Calculated properties

DFT-PBEsol gives Ti$_{2}$CO [R$\bar{3}$m, No. 166] (using the Ti$_{2}$CN cell parameters) a density of electronic states g(E) within roughly 0.2 eV on either side of the Fermi level of 0.398 states/eV per atom, a mean carrier speed at the Fermi energy of 5.116 10⁵ m/s, a ħω_p (directional average) of 6.038 eV, an in-plane Drude plasma frequency of 6.835 eV, an intraband plasma frequency ω$_{p}$ (E ∥ c) of 3.993 eV and a ⟨ρλ⟩ (orientational average) of 8.379 10⁻¹⁶ Ω m².

DFT-PBEsol predicts that Zr$_{2}$HfC$_{3}$ [P$\bar{3}$m1, No. 164] has a density of electronic states g(E) within roughly 0.2 eV on either side of the Fermi level of 0.147 states/eV per atom, a ħω_p (directional average) of 3.271 eV, an in-plane Drude plasma frequency of 3.244 eV, an intraband plasma frequency ω$_{p}$ (E ∥ c) of 3.322 eV, a ⟨ρλ⟩ (orientational average) of 30.65 10⁻¹⁶ Ω m² and a product of resistivity and electron mean free path in the ab plane of 31.19 10⁻¹⁶ Ω m².

DFT-PBEsol predicts that rock-salt YS [Fm$\bar{3}$m, No. 225] has a density of electronic states g(E) within roughly 0.2 eV on either side of the Fermi level of 0.437 states/eV per atom, a mean carrier speed at the Fermi energy of 9.025 10⁵ m/s, an arithmetic mean of the Voigt and Reuss shear moduli of 49.69 GPa, a polycrystalline Young's modulus (Hill) of 128.6 GPa, a C$_{11}$ of 263.6 GPa and a C$_{12}$ of 24.50 GPa. Experiment gives YS (Fm-3m) a shear modulus of 48.88 GPa (NaCl type, polycrystal), a Young's modulus of 125.5 GPa (single crystal, isotropic average of ultrasonic single-crystal elastic constants), a C11 of 250 GPa and a C12 of 20 GPa.

DFT-PBEsol gives bcc V a density of electronic states g(E) within roughly 0.2 eV on either side of the Fermi level of 1.714 states/eV per atom and a mean carrier speed at the Fermi energy of 4.092 10⁵ m/s.

DFT-r2SCAN gives AlZrC2 [R-3m] (on the lattice of HfZrC2) a density of electronic states g(E) within roughly 0.2 eV on either side of the Fermi level of 0.551 states/eV per atom, a mean carrier speed at the Fermi energy of 4.510 10⁵ m/s, a ħω_p (directional average) of 5.312 eV, an in-plane Drude plasma frequency of 5.650 eV, an intraband plasma frequency ω$_{p}$ (E ∥ c) of 4.561 eV and a ⟨ρλ⟩ (orientational average) of 9.200 10⁻¹⁶ Ω m².

revPBE gives cubic ReO$_{3}$ (at 10 GPa) a density of electronic states g(E) within roughly 0.2 eV on either side of the Fermi level of 0.210 states/eV per atom and a mean carrier speed at the Fermi energy of 8.962 10⁵ m/s.

DFT-PBE gives Ta$_{2}$HfCN$_{2}$ [P3m1, No. 156] (using the HfZr$_{2}$CN$_{2}$ cell parameters) a density of electronic states g(E) within roughly 0.2 eV on either side of the Fermi level of 0.429 states/eV per atom.

DFT-r2SCAN predicts that Ag [Fm$\bar{3}$m, No. 225] ((001)-plane biaxial strain: +1.5%, cell clamped out of plane) (remark: doubtful) has a density of electronic states g(E) within roughly 0.2 eV on either side of the Fermi level of 0.264 states/eV per atom.

DFT-PBEsol predicts that L12 Pd$_{3}$La [Pm$\bar{3}$m, No. 221] (-2.4% (001) biaxial strain) has a density of electronic states g(E) within roughly 0.2 eV on either side of the Fermi level of 0.252 states/eV per atom, a mean carrier speed at the Fermi energy of 7.125 10⁵ m/s, a ħω_p (directional average) of 4.625 eV, an in-plane Drude plasma frequency of 4.580 eV, an intraband plasma frequency ω$_{p}$ (E ∥ c) of 4.712 eV and a ⟨ρλ⟩ (orientational average) of 18.50 10⁻¹⁶ Ω m².

WC gives In$_{2}$PAs [R$\bar{3}$m, No. 166] a density of electronic states g(E) within roughly 0.2 eV on either side of the Fermi level of 0.529 states/eV per atom and a mean carrier speed at the Fermi energy of 7.167 10⁵ m/s.

DFT (LDA) gives NiAs-type CuSn a density of electronic states g(E) within roughly 0.2 eV on either side of the Fermi level of 0.301 states/eV per atom, a mean carrier speed at the Fermi energy of 11.55 10⁵ m/s, a ħω_p (directional average) of 8.355 eV, an in-plane Drude plasma frequency of 8.683 eV, an intraband plasma frequency ω$_{p}$ (E ∥ c) of 7.657 eV and a ⟨ρλ⟩ (orientational average) of 8.854 10⁻¹⁶ Ω m².

DFT-r2SCAN gives fluorite-type LaH2 [Fm-3m] (-1% biaxial strain in the (001) plane) a density of electronic states g(E) within roughly 0.2 eV on either side of the Fermi level of 0.302 states/eV per atom, a mean carrier speed at the Fermi energy of 5.363 10⁵ m/s, a ħω_p (directional average) of 3.996 eV, an in-plane Drude plasma frequency of 4.033 eV, an intraband plasma frequency ω$_{p}$ (E ∥ c) of 3.920 eV and a ⟨ρλ⟩ (orientational average) of 17.21 10⁻¹⁶ Ω m². In the lab, LaH2 (Fm-3m) shows a plasma energy of 3.88 eV (film, ellipsometry).

DFT-PBEsol predicts that hcp Cd [P6$_{3}$/mmc, No. 194] (under +1.5% shear between [0001] and [11$\bar{2}$0]) has a density of electronic states g(E) within roughly 0.2 eV on either side of the Fermi level of 0.236 states/eV per atom, a mean carrier speed at the Fermi energy of 13.16 10⁵ m/s, a ħω_p (directional average) of 7.973 eV, a ⟨ρλ⟩ (orientational average) of 11.87 10⁻¹⁶ Ω m², an E(ε) − E(0) of 0.190 meV/atom and a shear component of the stress tensor of 0.173 GPa.

DFT-r2SCAN predicts that CsCl-type AlCo has a density of electronic states g(E) within roughly 0.2 eV on either side of the Fermi level of 0.343 states/eV per atom, a mean carrier speed at the Fermi energy of 3.064 10⁵ m/s, a ħω_p (directional average) of 3.818 eV, an in-plane Drude plasma frequency of 3.812 eV, an intraband plasma frequency ω$_{p}$ (E ∥ c) of 3.831 eV and a ⟨ρλ⟩ (orientational average) of 19.48 10⁻¹⁶ Ω m².

DFT-PBEsol gives CoGe [Pm$\bar{3}$m, No. 221] a density of electronic states g(E) within roughly 0.2 eV on either side of the Fermi level of 0.768 states/eV per atom, a mean carrier speed at the Fermi energy of 3.213 10⁵ m/s, a spin polarization ratio near the Fermi energy of -46.61 %, an arithmetic mean of the Voigt and Reuss shear moduli of 34.11 GPa, a polycrystalline Young's modulus (Hill) of 96.03 GPa and a C$_{11}$ of 213.1 GPa.

PBE+D3(BJ) predicts that blue gold (In$_{2}$Au) (ε_[001] = -1%, uniaxial) has a density of electronic states g(E) within roughly 0.2 eV on either side of the Fermi level of 0.347 states/eV per atom, a mean carrier speed at the Fermi energy of 11.42 10⁵ m/s, an E(ε) − E(0) of 0.219 meV/atom and a σ (uniaxial, tension positive) of -0.419 GPa.

DFT-PBE predicts that SnAl$_{2}$ [Fm$\bar{3}$m, No. 225] (remark: doubtful) has a density of electronic states g(E) within roughly 0.2 eV on either side of the Fermi level of 0.243 states/eV per atom.

DFT-PBE predicts that rutile-type RhO$_{2}$ (-3% (110) biaxial strain) has a density of electronic states g(E) within roughly 0.2 eV on either side of the Fermi level of 0.608 states/eV per atom, an E(ε) − E(0) of 38.66 meV/atom and a mean in-plane normal stress in the tension-positive convention of -20.51 GPa.

MS2 gives Li2AgGe [F-43m] a density of electronic states g(E) within roughly 0.2 eV on either side of the Fermi level of 0.262 states/eV per atom and a mean carrier speed at the Fermi energy of 9.674 10⁵ m/s.

DFT (LDA) gives rock-salt YSe [Fm-3m] a density of electronic states g(E) within roughly 0.2 eV on either side of the Fermi level of 0.480 states/eV per atom, a mean carrier speed at the Fermi energy of 8.702 10⁵ m/s, a ħω_p (directional average) of 6.629 eV and a ⟨ρλ⟩ (orientational average) of 10.29 10⁻¹⁶ Ω m².

DFT-PBE predicts that SnAg$_{3}$ [Pm$\bar{3}$m, No. 221] has a density of electronic states g(E) within roughly 0.2 eV on either side of the Fermi level of 0.292 states/eV per atom.

DFT (LDA) gives HfTaC$_{2}$ [P$\bar{3}$m1, No. 164] (using the TaNbC$_{2}$ cell parameters) a density of electronic states g(E) within roughly 0.2 eV on either side of the Fermi level of 0.288 states/eV per atom and a mean carrier speed at the Fermi energy of 5.901 10⁵ m/s.

DFT-PBE gives Au$_{5}$Ba [P6/mmm, No. 191] a density of electronic states g(E) within roughly 0.2 eV on either side of the Fermi level of 0.430 states/eV per atom.

DFT (LDA) predicts that B20 GaPd has a density of electronic states g(E) within roughly 0.2 eV on either side of the Fermi level of 0.270 states/eV per atom.

DFT-r2SCAN predicts that hexagonal close-packed Li (ε_[0001] = -3%, uniaxial) has a density of electronic states g(E) within roughly 0.2 eV on either side of the Fermi level of 0.447 states/eV per atom, a mean carrier speed at the Fermi energy of 8.393 10⁵ m/s, a ħω_p (directional average) of 6.747 eV, an in-plane Drude plasma frequency of 6.620 eV, an intraband plasma frequency ω$_{p}$ (E ∥ c) of 6.994 eV and a ⟨ρλ⟩ (orientational average) of 9.912 10⁻¹⁶ Ω m². Measurements on unstrained Li (Im-3m) find a plasma energy of 6.4 eV (by fitting optical data) and a plasma energy of 6.4 eV (Drude fit to optical data).

DFT (LDA) gives delta-HfN a density of electronic states g(E) within roughly 0.2 eV on either side of the Fermi level of 0.292 states/eV per atom, a mean carrier speed at the Fermi energy of 11.30 10⁵ m/s, a ħω_p (directional average) of 9.507 eV and a ⟨ρλ⟩ (orientational average) of 6.393 10⁻¹⁶ Ω m². Measurements on HfN (Fm-3m) find a plasma energy of 7.3 eV (film, 295 K, Drude-Lorentz fit to published optical spectra).

DFT-PBE gives Rh$_{2}$CaP$_{2}$ [I4/mmm, No. 139] (using the BaRh$_{2}$P$_{2}$ cell parameters) a density of electronic states g(E) within roughly 0.2 eV on either side of the Fermi level of 0.700 states/eV per atom.

DFT-r2SCAN gives L12 ZrIr3 [Pm-3m] a density of electronic states g(E) within roughly 0.2 eV on either side of the Fermi level of 0.637 states/eV per atom, a mean carrier speed at the Fermi energy of 5.331 10⁵ m/s, an arithmetic mean of the Voigt and Reuss shear moduli of 165.3 GPa, a polycrystalline Young's modulus (Hill) of 416.6 GPa, a C$_{11}$ of 440.1 GPa and a C$_{12}$ of 214.9 GPa.

DFT (LDA) predicts that tetragonal YC$_{2}$ [I4/mmm, No. 139] (under +0.75% shear between [001] and [100]) has a density of electronic states g(E) within roughly 0.2 eV on either side of the Fermi level of 0.245 states/eV per atom, a mean carrier speed at the Fermi energy of 9.769 10⁵ m/s, an E(ε) − E(0) of -0.004 meV/atom and a shear component of the stress tensor of -0.002 GPa.

BLYP gives ZnBa [Pm$\bar{3}$m, No. 221] a density of electronic states g(E) within roughly 0.2 eV on either side of the Fermi level of 0.669 states/eV per atom, a mean carrier speed at the Fermi energy of 6.797 10⁵ m/s, a ħω_p (directional average) of 5.074 eV and a ⟨ρλ⟩ (orientational average) of 13.74 10⁻¹⁶ Ω m².

DFT-r2SCAN gives B11 AgZr a density of electronic states g(E) within roughly 0.2 eV on either side of the Fermi level of 0.543 states/eV per atom, a mean carrier speed at the Fermi energy of 4.849 10⁵ m/s, a ħω_p (directional average) of 4.517 eV, an in-plane Drude plasma frequency of 4.673 eV, an intraband plasma frequency ω$_{p}$ (E ∥ c) of 4.186 eV and a ⟨ρλ⟩ (orientational average) of 13.22 10⁻¹⁶ Ω m².

DFT (LDA) predicts that PbNa [P4/mmm, No. 123] has a density of electronic states g(E) within roughly 0.2 eV on either side of the Fermi level of 0.427 states/eV per atom and a mean carrier speed at the Fermi energy of 10.98 10⁵ m/s.